Computed values

When tetragonal Sr2PbTiO6 (No. 123) is calculated with DFT-PBEsol, the density is 6.481 g/cm³, the mean distance to the nearest neighbour is 2.140 Å, the lattice constant a is 4.078 Å, the lattice constant c is 8.109 Å and the mean distance from the Pb site to its 6 nearest neighbours is 2.082 Å.
We ran SevenNet-0 (machine-learned potential) on tetragonal K2PdPbO4 (No. 119) and found that its formation energy is -0.89 eV/atom.
We ran DFT-PBE on tetragonal Ba2TiSnO6 (No. 123) ((001)-plane biaxial strain: +1%) and found that its energy relative to the unstrained cell is 2.203 meV/atom and its mean in-plane stress, positive in tension is 2.720 GPa.
When tetragonal TiCoNiGa (No. 99) is calculated with DFT-PBE, the Drude plasma energy (along c) is 2.629 eV, the resistivity times mean free path, ρλ (mean over directions) is 13.87 10⁻¹⁶ Ω m², the resistivity times mean free path, ρλ (in the basal plane) is 12.07 10⁻¹⁶ Ω m² and the resistivity times mean free path, ρλ (along c) is 19.76 10⁻¹⁶ Ω m².
When tetragonal La2ScAlO6 (No. 123) is calculated with DFT-PBEsol, the calculated smallest direct gap is 2.820 eV.
When tetragonal lithium metaborate (No. 122) (ε_[001] = -0.5%, uniaxial) is calculated with DFT-PBEsol, the volume is 7.2 Å³/atom. When unstrained LiBO2 (P21/c) is measured, the volume is 9.26 Å³/atom (diffraction).
When monoclinic SnSiGe8C2 (No. 8) ((010)-plane biaxial strain: +1.6%) is calculated with PET-MAD-S 1.6 (machine-learned potential), the volume is 19.9 Å³/atom.
When omega-tantalum is calculated with DFT-PBEsol, the elastic constant C44 is -4.90 GPa.
We ran DFT-PBEsol on CPb3 (P-4m2) and found that its density of states within about 0.2 eV of the Fermi level is 0.498 states/eV per atom and its mean Fermi velocity is 6.425 10⁵ m/s.
When ScCu3Se3 (R-3) is calculated with PBE0, the calculated band gap is 2.40 eV.
When tetradymite-type Sb2SeTe2 ((0001)-plane biaxial strain: +0.75%) is calculated with PBE+D3(BJ), the lowest optical phonon at the zone centre (negative if imaginary) is 49.31 cm⁻¹.
When hexagonal tungsten mononitride (No. 186) ((0001)-plane biaxial strain: -3.6%) is calculated with DFT-PBEsol (remark: without LO-TO splitting), the highest zone-center phonon is 766 cm-1.
When a two-dimensional (2D) nanosheet of TlGaSSe is calculated with DFT-HSE06, the calculated band gap is 1.16 eV.
When NbPt2Se6 (C2/m) is calculated with PET-OMat-S (machine-learned potential) (remark: doubtful: it includes the strain energy of another functional's geometry), the formation energy is -0.41 eV/atom.
We ran SCAN on TaSbO5 (Amm2) and found that its hole mass (harmonic mean over directions) is 1.810 m_e.
We ran GW (G0W0@PBE) on norsethite BaMgC2O6 (No. 166) (relaxed from R-3m) and found that its calculated band gap is 6.99 eV.